- calcite-type magnesium carbonate: HSE06@PBE calculated VBM–CBM gap 7.17 eV
- tetragonal HfZr₂CN₂ (space group I4mm), +0.8% isotropic strain within the (001) plane: GGA-PBE density of states within about 0.2 eV of the Fermi energy 0.272 states/eV per atom, E(ε) − E(0) 2.748 meV atom⁻¹, average of the two in-plane principal stresses (tension taken as positive) 4.412 GPa
- lithium aluminium chloride, sheet: GGA-PBEsol average in-plane Young's modulus Y2D 33.84 N/m
- hexagonal ordered Co₂Ge₀.₅Si₀.₅ (space group P-6m2): GGA-PBE formation energy per atom -0.22 eV per atom
- Zr2SSe2Te (space group P3m1): DFT-LDA density of states within about 0.2 eV of the Fermi energy 0.432 states/eV per atom
- LaPd5 (space group P6/mmm), -3% biaxial strain in the (0001) plane: PET-MAD-S 1.6 (machine-learned potential) V/N 17.8 A^3/atom; vs experiment: unstrained LaPd5 (P6/mmm): volume = 17.97 Å³/atom (diffraction)
- orthorhombic ZrTaSi₄ (space group Amm2): revPBE density of states within about 0.2 eV of the Fermi energy 0.473 states/eV per atom
- cubic La₃Al (space group Pm-3m): r²SCAN stiffness matrix element C44 24.70 GPa, Poisson's ratio from the Hill-averaged bulk and shear moduli 0.276, longitudinal wave velocity of the polycrystalline aggregate 3.333 km s⁻¹, speed of sound (shear waves, polycrystal) 1.854 km s⁻¹, Debye temperature from elastic constants 195.6 K; vs experiment: Debye temperature = 160 K (single crystal, calorimetric, T^3 term of the low-temperature heat capacity in 5 T)
- tetragonal B₄SbAs₂P (space group P-42m): GFN1-xTB (tight binding) (remark: without LO-TO splitting) maximum zone-center phonon frequency (no LO-TO splitting) 748 cm-1
- rhombohedral ordered In₀.₈Al₀.₂P (space group R3m), -3% isotropic strain within the (0001) plane: DFT-LDA E(ε) − E(0) 21.55 meV atom⁻¹, average of the two in-plane principal stresses (tension taken as positive) -4.990 GPa
- pyrargyrite Ag3SbS3 (space group R3c): DFT-LDA (remark: doubtful: the gap is so narrow that the bands may be inverted) CBM effective mass 0.43 m₀
- rhombohedral Si₂O₃H₂ (space group R-3), +2.4% uniaxial strain parallel to [0001]: rev-vdW-DF2 (remark: doubtful) harmonic average of the effective mass of holes over crystal directions 7.459 m₀
- tetragonal RbLaAu₄O₈ (space group I-4), -1.2% isotropic strain within the (001) plane: GGA-PBEsol strain perpendicular to the (001) plane 0.912 %
- γ′-Ni3Al (space group Pm-3m): SevenNet-l3i5 (machine-learned potential) formation energy per atom -0.46 eV per atom; vs experiment: formation enthalpy = -153 kJ/mol (298 K, Knudsen effusion mass spectrometry)
- cubic IrLi₃N (space group Pm-3m): GGA-PBEsol V/N 10.9 A^3/atom
- tetragonal platinum dialuminide (space group I4/mmm): GGA-PBEsol B0 157 GPa
- alpha-trilithium nitride, +2% isotropic strain within the (0001) plane: HSE calculated minimum direct band gap 2.133 eV
- trigonal ordered ReS₀.₅SeTe₀.₅ (space group P3m1): PET-MAD-S 1.6 (machine-learned potential) (remark: doubtful: it includes the strain energy of another functional's geometry) formation energy per atom -0.04 eV per atom
- rhombohedral NiZn (space group R-3m), starting from the C2/m structure: MACE-MPA-0 (machine-learned potential) V/N 12.2 A^3/atom; vs experiment: NiZn (Pm-3m): volume = 12.30 Å³/atom (diffraction)
- rock salt yttrium monosulphide (space group Fm-3m), under an applied pressure of 0.5 GPa: PET-OMat-S (machine-learned potential) V/N 21.0 A^3/atom; vs experiment: YS (Fm-3m) at ambient pressure: volume = 20.65 Å³/atom (diffraction)
- HfTi2Si3C6 (space group P31m): MACE-MPA-0 (machine-learned potential) formation energy per atom -0.12 eV per atom
- orthorhombic Ba₃ZrTi₂O₉ (space group Pmm2), under an applied pressure of 5 GPa: r²SCAN CBM effective mass 1.00 m₀
- trigonal ordered Ta₀.₂₅Nb₀.₇₅Co₂ (space group P3m1), treated as non-magnetic: vdW-DF density of states within about 0.4 eV of the Fermi energy 1.482 states/eV per atom
- trigonal YMoSe₃ (space group P3m1), +3.6% isotropic strain within the (0001) plane: PBE+D3(BJ) cell length a 4.087 Å, c lattice constant 9.204 Å, volumetric mass density 5.261 g/cc, mean nearest-neighbor separation 2.572 Å, smallest first-neighbour distance of molybdenum 2.430 Å, maximum first-shell bond length around molybdenum 2.473 Å